{"formula": "Ti2CAs", "sg": "P63/mmc", "xc": "DFT (r2SCAN)", "unscreened free-carrier plasma energy ħω_p [eV]": 4.11, "minimum Drude plasma frequency over polarization directions [eV]": 3.78, "position of the lowest plasmon resonance [eV]": 20.04, "αs (opaque sample) [%]": 48, "daylight transmittance of a 10 nm film [%]": 29, "hyperbolic spectral bandwidth Δ(ħω) [eV]": 0.00}
{"formula": "tetragonal Co3Ni4V", "sg": "I4/mmm", "xc": "DFT (r2SCAN)", "theoretical Eg [eV]": 0.00}
{"formula": "Mo2CuGa5", "sg": "P-4m2", "xc": "DFT (r2SCAN)", "density of states at the Fermi level [per eV per atom]": 0.12}
{"formula": "hexagonal Ag3Ba2In6", "sg": "P-62m", "xc": "DFT (r2SCAN)", "remark": "metallic, and in good metals electrons carry most of the heat", "K/G": 2.61, "longitudinal sound velocity [km/s]": 3.14, "shear wave velocity [km/s]": 1.58, "average sound speed v_avg [km/s]": 1.78, "Debye temperature [K]": 174, "minimal lattice thermal conductivity (k_min) [W/(m K)]": 0.38}
{"formula": "rhombohedral FeMg2O6Sb", "sg": "R3", "xc": "r²SCAN+U", "average Bader charge of Mg [e]": 1.76, "average Bader charge of Fe [e]": 1.96, "average Bader charge of Sb [e]": 3.03, "average Bader charge of O [e]": -1.42}
{"formula": "monoclinic O6ScSr2Ti", "sg": "C2/m", "xc": "DFT (r2SCAN)", "local magnetic moment on Ti [Bohr magnetons]": -0.04}
{"formula": "TaRu3", "sg": "R-3m", "xc": "DFT (r2SCAN)", "electronic density of states N(EF) with SO coupling [per eV per atom]": 1.10, "E_coh (SOC) [eV atom⁻¹]": 6.66}
{"formula": "Ca2MnNpO6", "sg": "R-3", "xc": "r²SCAN+U", "local magnetic moment on Mn [Bohr magnetons]": 4.07, "local magnetic moment on Np [Bohr magnetons]": 1.32, "local magnetic moment on O [Bohr magnetons]": -0.04}
{"formula": "KEuMnO3", "sg": "Cmcm", "xc": "r²SCAN+U", "E_f [eV atom⁻¹]": -2.28}
{"formula": "Rb3Tl2Br5", "sg": "C2/m", "xc": "r²SCAN+rVV10", "E_f [eV atom⁻¹]": -1.55}
{"formula": "Zn3(PO4)2", "sg": "P-1", "xc": "hybrid DFT (HSE06)", "theoretical minimum direct band gap [eV]": 5.54, "theoretical band gap including spin-orbit coupling [eV]": 5.28}
{"formula": "cubic Ni4PtV", "sg": "F-43m", "xc": "DFT (r2SCAN)", "closest Ni–Ni contact distance [Å]": 2.31, "minimum nickel–platinum bond distance d_min [Å]": 2.71, "minimum vanadium–nickel bond distance d_min [Å]": 2.71}
{"formula": "RbFeS2", "sg": "C2/c", "xc": "r²SCAN+rVV10", "effective mass of holes at 13° to the c-axis [mₑ]": 0.75, "hole effective mass along [010] [mₑ]": 1.4, "hole effective mass at 13° from the a* axis [mₑ]": 5.5}
{"formula": "triclinic Ag7MgZn4", "sg": "P-1", "xc": "DFT (r2SCAN)", "4d orbital population per Ag atom (occupied states)": 9.9, "mean energy of the filled silver 4d states measured from the Fermi level [eV]": -5.24, "3d orbital population per Zn atom (occupied states)": 10, "mean energy of the filled zinc 3d states measured from the Fermi level [eV]": -7.72}
{"formula": "orthorhombic AgAu2GeSr", "sg": "Imm2", "xc": "DFT (r2SCAN)", "mean atomic volume [Å³ per atom]": 22.2}
{"formula": "perovskite BaO3Sn", "xc": "DFT (r2SCAN)", "theoretical minimum direct band gap [eV]": 2.04, "theoretical band gap including spin-orbit coupling [eV]": 1.57, "lab value": "smallest direct gap = 3.57 eV (cubic perovskite, single crystal, 300 K, STEM-EELS), band gap = 2.99 eV (cubic perovskite, single crystal, 298 K, indirect, melt-grown, undoped, optical absorption)"}